Calculated properties

Q: What does r2SCAN give for AlMgZr2 (P4/mmm)?
A: The plasma frequency is 3.99 eV, the RMS Fermi velocity is 3.73 ×10⁵ m/s, the λ × ρ0 is 12.4 ×10⁻¹⁶ Ω m², the smallest principal plasma frequency is 3.23 eV, the largest principal plasma frequency is 4.33 eV and the best-axis ρλ is 10.8 ×10⁻¹⁶ Ω m².

Experiment gives B2O3 (P3121) a density of 2.56 g/cm³ (B2O3-I (hexagonal)). Experiment gives B2O3 (amorphous) a Young's modulus of 17 GPa and a bulk modulus of 12.1 GPa (293 K). Experiment gives B2O3 (amorphous, glass) a shear modulus of 6.7 GPa (ultrasonic) and a Poisson's ratio of 0.297 (ultrasonic).
Q: What does r2SCAN give for B2O3-I?
A: The rigidity modulus is 50.5 GPa, the Young's modulus (Y) is 114 GPa, the Poisson's coefficient ν is 0.13, the ρ is 2.53 g cm⁻³, the bulk modulus is 43.3 GPa and the universal elastic anisotropy index is 1.2.

Task: estimate the r2SCAN+rVV10 result for Cs2O2ReS2 (C2/c).
Answer: electron effective mass mn* (density of states) 11 m₀, effective density of states at the conduction band edge at 300 K 9.3e+20 per cm³, E(next same-spin CB) − E(lowest CB) 0.00 eV, effective mass (holes) 11 m₀, m*_DOS,h 9.9 m₀ and VB effective density of states at 300 K 7.8e+20 per cm³

Q: What does r2SCAN give for Rb2NbF7 (C2/c)?
A: The main component Vzz of the EFG tensor at Rb is 4.69 ×10²¹ V/m², the ηQ(Rb) is 0.71, the unsigned quadrupole coupling constant (QCC) of Rb is 15.2 MHz, the highest zero-field quadrupole resonance frequency of the Rb nuclei is 8.19 MHz, the main component Vzz of the EFG tensor at Nb is -7.37 ×10²¹ V/m² and the ηQ(Nb) is 0.99.

Task: estimate the r2SCAN result for AgAuLa6 (I4/mmm).
Answer: B0 38 GPa

Q: What does HSE06 give for AcHfKO4 (I4mm)?
A: The computed smallest direct gap is 5.41 eV, the computed band gap with SOC is 5.23 eV and the computed SOC-corrected minimum direct gap is 5.27 eV.

Q: What does r2SCAN give for Cu4HfMn (F-43m)?
A: The imaginary part of the dielectric constant due to interband transitions at 0.5 eV is 44, the imaginary part of the dielectric constant due to interband transitions at 0.75 eV is 45, the imaginary part of the dielectric constant due to interband transitions at 1 eV is 34, the imaginary part of the dielectric constant due to interband transitions at 1.25 eV is 27, the imaginary part of the dielectric constant due to interband transitions at 1.5 eV is 23 and the imaginary part of the dielectric constant due to interband transitions at 2 eV is 22.

Q: What does r2SCAN+rVV10 give for Br6InRbSr (P-31c)?
A: The formation energy is -1.67 eV/atom.

Task: estimate the r2SCAN result for Nb3W (Fm-3m).
Answer: volume per atom 17.4 Å³ per atom

Q: What does r2SCAN give for IrNi2Zn3Zr3 (P-62m)?
A: The zirconium 4d density of states at the Fermi energy per eV per zirconium atom is 0.99, the nickel 3d density of states at the Fermi energy per eV per nickel atom is 0.35, the iridium 5d density of states at the Fermi energy per eV per iridium atom is 0.37 and the zinc 3d density of states at the Fermi energy per eV per zinc atom is 0.013.

Experimentally, AsSi (C2/m) has a band gap of 1.45 eV (powder, diffuse reflectance).
Task: estimate the HSE06 result for AsSi (Cmc21).
Answer: computed band-gap energy 1.86 eV

Task: estimate the HSE06 result for NpO2(IO3) (Pna21).
Answer: computed smallest direct gap 3.96 eV

Q: What does r2SCAN give for AgCuS (Cmcm)?
A: The energy separation ΔE to the next valence band is 0.19 eV.

Task: estimate the r2SCAN+rVV10 result for Cl10Cs3ORe2 (I4/mmm).
Answer: ab-plane hole mass 12 m₀ and mh* along c 2.0 m₀

Experimentally, Mg3Sb2 (P-3m1) has a hole mass of 0.9 m_e (single crystal, in the basal plane, 20 K, ARPES band curvature along Gamma-K) and a hole mass of 0.16 m_e (single crystal, along c, 20 K, ARPES band curvature along Gamma-A).
Task: estimate the r2SCAN+rVV10 result for α-Mg3Sb2.
Answer: ab-plane hole mass 1.1 m₀ and mh* along c 0.12 m₀

Q: What does r2SCAN give for Al3O14Si2Sr3Ta (P321)?
A: The electron effective mass mn* (density of states) is 4.0 m₀, the effective density of states at the conduction band edge at 300 K is 2e+20 per cm³, the energy separation to the next conduction band is 0.01 eV, the effective mass (holes) is 4.0 m₀, the m*_DOS,h is 11 m₀ and the VB effective density of states at 300 K is 9.2e+20 per cm³.

Q: What does r2SCAN give for AgLa3Rh (P-1)?
A: The volume per atom is 29.3 Å³ per atom.

Task: estimate the HSE06 result for Ho2CrS4 (Pca21) (remark: 4f levels left out).
Answer: computed smallest direct gap 1.22 eV

Q: What does r2SCAN give for Mo5Ti4V2 (P-1)?
A: The titanium 3d density of states at the Fermi energy per eV per titanium atom is 1.08, the vanadium 3d density of states at the Fermi energy per eV per vanadium atom is 1.09 and the molybdenum 4d density of states at the Fermi energy per eV per molybdenum atom is 0.58.

Q: What does r2SCAN+rVV10 give for CsPtRbS2 (Imm2)?
A: The mean Bader effective charge QB of Cs is 0.76 e, the mean Bader effective charge QB of Rb is 0.80 e, the mean Bader effective charge QB of Pt is 0.07 e and the mean Bader effective charge QB of S is -0.81 e.

Task: estimate the r2SCAN+rVV10 result for Br8Mg3Sr (R-3m).
Answer: computed smallest direct gap 4.63 eV

Q: What does r2SCAN+rVV10 give for Cd5Cl12Sr (C2/m)?
A: The average atomic basin volume of strontium from Bader analysis is 18.2 Å3, the average atomic basin volume of cadmium from Bader analysis is 16.0 Å3 and the average atomic basin volume of chlorine from Bader analysis is 30.0 Å3.

Q: What does r2SCAN+rVV10 give for Hg2TeO4 (C2/c)?
A: The formation energy is -0.77 eV/atom.

Task: estimate the r2SCAN+rVV10 result for Ag2H12N4O4S (P-421c).
Answer: average electron effective mass 0.86 m₀